DFT results

Measurements on BaTiO3 (R3m) find a volume of 12.85 Å³/atom (diffraction). Calculations on rhombohedral BaTiO<sub>3</sub> with revPBE yield a volume per atom of 14 A^3/atom.

With r2SCAN+rVV10, we obtain for Ru<sub>5</sub>Ni<sub>3</sub> [Im-3m, No. 229] a net spin moment of 0.2 μB per atom.

With GGA-PBE, we obtain for Al<sub>2</sub>NP [P4/mmm, No. 123] (remark: doubtful: it includes the strain energy of another functional's geometry) a formation energy of -0.2 eV/atom.

Calculations on Na<sub>2</sub>CuF<sub>4</sub> [P2<sub>1</sub>/c, No. 14] (+1.5% equibiaxial strain in (100)) with GGA-PBEsol yield a net spin moment of 0.1 μB per atom.

Calculations on Ca2TaSnO6 [P4/mmm] with DFT-LDA yield a density of states within about 0.2 eV of the Fermi energy of 0.419 states/eV per atom.

Calculations on GaAs [R-3m, No. 166] with DFT-LDA yield a lowest optical phonon frequency at Γ (imaginary shown as negative) of 51.04 cm⁻¹.

Calculations on GeSc<sub>2</sub>Se<sub>2</sub>Te<sub>2</sub> [I-4m2, No. 119] (biaxially strained by -3.6% in the (001) plane, cell otherwise fixed) with r²SCAN (remark: doubtful: the gap is so narrow that the bands may be inverted) yield a harmonic mean of the directional hole effective masses of 0.152 m₀.

Calculations on ScInAl<sub>2</sub>S<sub>6</sub> [R3, No. 146] with GGA-PBEsol yield a volume per atom of 19 A^3/atom.

With SevenNet-0+D3(BJ) (machine-learned potential), we obtain for HfZrO<sub>4</sub> [Pc, No. 7] a volume per atom of 11 A^3/atom.

With GFN1-xTB (tight binding), we obtain for Al4P3As [Amm2] (remark: without LO-TO splitting) a top zone-centre optical mode of 384 cm⁻¹.

With GGA-PBE, we obtain for BaSrTi2O6 [Pmm2] (+2.25% uniaxial strain along [100]) an effective mass of electrons of 0.61 m₀.

With GGA-PBE, we obtain for α-CsPbBr<sub>3</sub> an effective mass of electrons of 0.23 m₀.

With r²SCAN, we obtain for VRuSi [F-43m, No. 216] a volume per atom of 15 A^3/atom.

Calculations on Cs2CdZnO3 [Pc] (+3% biaxial strain in the (100) plane) with SevenNet-l3i5+D3(BJ) (machine-learned potential) yield a volume per atom of 20 A^3/atom.

Calculations on Al<sub>2</sub>AsP [R3m, No. 160] (biaxially strained by +1.5% in the (11-20) plane, cell otherwise fixed) with GGA-PBEsol yield a lowest optical phonon frequency at Γ (imaginary shown as negative) of 63.32 cm⁻¹, an average high-frequency dielectric constant of 9.029 and a long-wavelength index of refraction (isotropic average) of 3.005.

With GGA-PBEsol, we obtain for RbKAl<sub>2</sub>Cl<sub>8</sub> [Cmmm, No. 65] a calculated electronic band gap of 3.6 eV.

Calculations on Na<sub>2</sub>SeO [P-6m2, No. 187] (pressure: 5 GPa) with HSE06@PBE yield a calculated smallest direct gap of 1.259 eV.

Calculations on Pd<sub>2</sub>Ge [P6<sub>3</sub>/mmc, No. 194] (pressure: 2.5 GPa) with rSCAN yield a density of states within about 0.2 eV of the Fermi energy of 0.456 states/eV per atom.

With PBE+U, we obtain for Sr<sub>2</sub>NiGaO<sub>5</sub> [Ima2, No. 46] a lattice parameter a of 15.78 Å, a unit cell dimension b of 5.822 Å and a unit cell dimension c of 5.398 Å.

Calculations on ordered Ba0.5Sr0.5HfO3 [P4/mmm] with HSEsol yield a calculated electronic band gap of 5.0 eV.

Calculations on HfTiN2 [P3m1] (+0.5% uniaxial strain along [1-100]) with MACE-MPA-0 (machine-learned potential) yield a volume per atom of 11 A^3/atom.

With SCAN, we obtain for D022 VPt3 [I4/mmm] a calculated electronic band gap of 0.0 eV.

With GGA-PBE, we obtain for Al<sub>3</sub>AsSb<sub>2</sub> [Imm2, No. 44] (-3% equibiaxial strain in (001)) a lattice parameter a of 4.163 Å, a unit cell dimension b of 12.48 Å, a unit cell dimension c of 6.224 Å, a theoretical density of 4.102 g/cc, an average nearest-neighbour interatomic distance of 2.535 Å and a d<sub>min</sub>(Sb–first shell) of 2.650 Å.

With GGA-PBEsol, we obtain for SnSi5 [Imm2] (-3% biaxial strain in the (001) plane) a volume per atom of 21 A^3/atom.

With GGA-PBEsol, we obtain for Ti3VC2N2 [Cm] (-3.6% biaxial strain in the (001) plane) a maximum first-shell bond length around vanadium of 2.162 Å and a perpendicular strain ε<sub>⊥</sub> along the (001) normal of 2.170 %.

Calculations on AlBN<sub>2</sub> [P3m1, No. 156] (-3% uniaxial strain parallel to [11-20]) with PBEsol+D3(BJ) yield an effective mass of electrons of 0.49 m₀.

With GGA-PBEsol, we obtain for ScLuAl<sub>2</sub>O<sub>6</sub> [I-42m, No. 121] a calculated electronic band gap of 3.0 eV.

In the lab, HgTe (F-43m) shows a Debye temperature of 142.8 K (from elastic constants, limit T to 0 K). With GGA-PBEsol, we obtain for cubic HgTe [F-43m, No. 216] a θ<sub>D</sub> from elastic constants of 138.2 K.

With r²SCAN, we obtain for LiMnF<sub>3</sub> [P6<sub>3</sub>22, No. 182] (remark: not the ground state) a highest spin magnetic moment among all atomic sites of 4.329 μ_B.

With GGA-PBE, we obtain for Fe<sub>2</sub>PtPdNi<sub>2</sub> [P2/m, No. 10] (strained +0.75% in shear between [001] and [010]) an average nearest-neighbour interatomic distance of 2.524 Å, a d<sub>min</sub>(Pt–first shell) of 2.664 Å and a maximum first-shell bond length around platinum of 2.681 Å.

Calculations on MgZnO<sub>2</sub> [P3m1, No. 156] (pressure: 8 GPa) with PBE+D3(BJ) yield a volume per atom of 11 A^3/atom.

In the lab, Cu2O (Pn-3m) shows a band gap of 2.1 eV (298 K). Calculations on cuprite (Cu<sub>2</sub>O) with HSE yield a calculated electronic band gap of 2.1 eV.